With r2SCAN+D3(BJ), we obtain for In$_2$GaP$_2$As (Pm) a calculated maximum bandgap in the neighbourhood of the Fermi energy of 0.751 eV and a calculated electronic gap between occupied and empty levels of 0.751 eV.

With HSE, we obtain for a neutral Sr vacancy in SrZnSbF (P4/nmm) (32-atom cell) (remark: doubtful: the run may have ended in a false, metastable or unconverged electronic or spin state) a calculated maximum bandgap in the neighbourhood of the Fermi energy of 0.338 eV and a calculated electronic gap between occupied and empty levels of 0.000 eV.

Calculations on arsenic at the oxygen position (AsO) (3-fold site) in YSeO$_3$F (P2$_1$/m) (dopant: As, 16.7%) with GGA-PBEsol yield a calculated maximum bandgap in the neighbourhood of the Fermi energy of 1.729 eV and a calculated electronic gap between occupied and empty levels of 0.000 eV.

Calculations on a neutral selenium-site vacancy (VSe) (site 1 of 6) in Ge$_8$SSe$_6$Te (P1) (32-atom supercell) with HSE yield a calculated maximum bandgap in the neighbourhood of the Fermi energy of 0.250 eV and a calculated electronic gap between occupied and empty levels of 0.000 eV.

Calculations on Mn substituting for Fe in Be4FeSi (F-43m) (1 in 8) with HSE yield a calculated maximum bandgap in the neighbourhood of the Fermi energy of 1.153 eV and a calculated electronic gap between occupied and empty levels of 0.000 eV.

With HSE, we obtain for Mg2PbSnSe4 (Pmm2) a calculated maximum bandgap in the neighbourhood of the Fermi energy of 1.134 eV and a calculated electronic gap between occupied and empty levels of 1.134 eV.

In experiments on undoped Ba2ScTaO6 (Fm-3m), the band gap is 4.66 eV (powder, diffuse reflectance). With HSE, we obtain for a neutral Ta interstitial in Ba2ScTaO6 (Amm2) (30-atom cell) a calculated maximum bandgap in the neighbourhood of the Fermi energy of 2.991 eV and a calculated electronic gap between occupied and empty levels of 0.000 eV.

With HSE, we obtain for Pb7S2Te5 (P-1) a calculated maximum bandgap in the neighbourhood of the Fermi energy of 1.019 eV and a calculated electronic gap between occupied and empty levels of 1.019 eV.